MoAg [Pm-3m, cubic] / PBE / formation energy 0.94 eV per atom
ScGa₂AlO₆ [R3, rhombohedral] / r²SCAN / mean electron effective mass 0.39 electron masses
Li₂ZnSnSe₄ [I-4, tetragonal], +2% biaxial strain parallel to (001), zero out-of-plane strain / HSE06 / theoretical smallest direct gap 2.360 eV [observed: unstrained Li2ZnSnSe4 (monoclinic, Pc): band gap 2.0 eV]
Hf3Nb2N5 [R-3m], +1% uniaxial strain along [1-100], other dimensions held / r²SCAN / mean distance to the nearest neighbour 2.232 Å / shortest distance from Nb to its first shell of neighbours 2.235 Å / longest distance from Nb to its first shell of neighbours 2.251 Å
B1 InN, pressure: 12 GPa / PBE+rVV10L (remark: without LO-TO splitting) / highest zone-center phonon frequency 327 cm⁻¹ [observed: InN (F-43m): highest zone-centre phonon 457 cm⁻¹ (film, Raman scattering)]
GeCrTe₃, nanosheet, +1.2% in-plane biaxial strain / LDA / electron affinity 4.92 eV
bcc Ag / PBE / density of states within about 0.2 eV of the Fermi level 0.290 states/eV per atom / mean Fermi velocity 13.62 10⁵ m/s / elastic constant C11 84.15 GPa / elastic constant C12 93.32 GPa / elastic constant C44 53.77 GPa
NiAs-type MoN / WC / density of states within about 0.2 eV of the Fermi level 0.474 states/eV per atom / mean Fermi velocity 6.984 10⁵ m/s